Simulation summary

r2SCAN+D4 predicts that orthorhombic Ag2BiTeI3 in Amm2 has an average volume per atom of 34.9 A^3/atom. As measured, BaEr2CoO5 (Immm) has a volume of 13.67 Å³/atom (diffraction). r2SCAN+U gives orthorhombic BaEr2CoO5 in Immm an average volume per atom of 13.5 A^3/atom. r2SCAN predicts that orthorhombic CsMnHO in Ima2 has an average volume per atom of 18.9 A^3/atom. Experimentally, K3Mo2Cl9 (P63/m) has a volume of 25.91 Å³/atom (diffraction). PBE gives rhombohedral K3Mo2Cl9 in R3 an average volume per atom of 28.1 A^3/atom. In the lab, Rb2WO4 (C2/m) shows a volume of 20.38 Å³/atom (diffraction). PBE predicts that monoclinic Rb2WO4 in P2_1/m has an average volume per atom of 29.0 A^3/atom. r2SCAN predicts that hexagonal Gd2ThSi6 in P6/mmm has an average volume per atom of 19.8 A^3/atom. r2SCAN+rVV10 predicts that CsPaS3 in P63/mmc has an average volume per atom of 31.7 A^3/atom. r2SCAN predicts that orthorhombic MoAlSi in Fdd2 has an average volume per atom of 14.2 A^3/atom. r2SCAN+U predicts that monoclinic Na7Cr2Cl11 in C2 has an average volume per atom of 23.9 A^3/atom. r2SCAN+rVV10 gives cubic RbKPd in F-43m an average volume per atom of 40.1 A^3/atom. r2SCAN gives Y2RhPd in Fm-3m an average volume per atom of 20.6 A^3/atom. PBE gives rhombohedral Y2Fe2Ni15 in R-3m an average volume per atom of 12.7 A^3/atom. r2SCAN+D4 predicts that rhombohedral RhTe6I3 in R-3c has an average volume per atom of 34.9 A^3/atom. r2SCAN gives cubic TmRu2Sb in Fm-3m an average volume per atom of 17.1 A^3/atom. In the lab, AlAsO4 (P3121) shows a volume of 13.63 Å³/atom (293 K, diffraction). r2SCAN gives monoclinic AlAsO4 in P2/c an average volume per atom of 8.8 A^3/atom. When LiCoPO4 (Pnma) is measured, the volume is 10.12 Å³/atom (298 K, diffraction). r2SCAN+U predicts that monoclinic LiCoPO4 in Cc has an average volume per atom of 12.4 A^3/atom. HSEsol gives K2HfCl6 in P-31m an average volume per atom of 30.8 A^3/atom. r2SCAN predicts that tetragonal Sr3Zn6Ga2Ge4 in I4/mmm has an average volume per atom of 20.1 A^3/atom. r2SCAN predicts that trigonal AcMgAgP2 in P3m1 has an average volume per atom of 23.5 A^3/atom. r2SCAN gives monoclinic Ca2Ni3Ga in C2/m an average volume per atom of 16.1 A^3/atom. r2SCAN gives CoMnO3(OH) in P21/m an average volume per atom of 7.8 A^3/atom. r2SCAN gives orthorhombic PbMgCdO4 in Cmc2_1 an average volume per atom of 12.1 A^3/atom. r2SCAN gives trigonal RbAl(SO4)2 in P-3 an average volume per atom of 13.6 A^3/atom. r2SCAN+rVV10 predicts that monoclinic Ba(OH)2·H2O in Pm has an average volume per atom of 9.4 A^3/atom.